Simulation summary

Task: estimate the LDA result for a freestanding sheet of SnGeS₂Se₂ (P2/m) (number of layers: 1) (remark: doubtful: the gap is so narrow that the bands may be crossed or inverted).
Answer: calculated band-gap energy 0.13 eV

Q: What does HSE06@PBE give for a sheet of δ-GaSe (P63mc) (3 layers)?
A: The calculated band-gap energy is 1.94 eV.
Measurements on GaSe (P63mc) find a band gap of 2.3 eV (film, 3 layers, 77 K, scanning tunnelling spectroscopy).

Q: What does GGA-PBEsol give for a (101̄0)-oriented wurtzite CdS surface (10.7 Å slab)?
A: The calculated band-gap energy is 1.42 eV.
In the lab, bulk CdS (P63mc) shows a band gap of 2.4 eV (bulk).

Q: What does LDA give for a sheet of Hg2AsI (R3m) (3 layers)?
A: The calculated band-gap energy is 0.00 eV.

Q: What does rVV10 give for tantalum niobium carbide (TaNb₂C₃) (P3̄m1)?
A: The calculated band-gap energy is 0.00 eV.

Task: estimate the GGA-PBE result for the (11-20) surface of In3Al2P5 (R3m) (6.1 Å film).
Answer: calculated band-gap energy 0.72 eV
Measurements on In3Al2P5 (alloy, P63mc) find a band gap of 2.23 eV (nanostructure, 300 K, photoluminescence).

Q: What does LDA give for alpha-cristobalite SiO₂?
A: The calculated band-gap energy is 5.58 eV.
Experiment gives SiO2 (phase not stated) a band gap of 9.2 eV.

Task: estimate the HSE06@PBE result for a (010)-oriented BaNCSCl surface (P2₁/m) (7.0 Å slab).
Answer: calculated band-gap energy 4.93 eV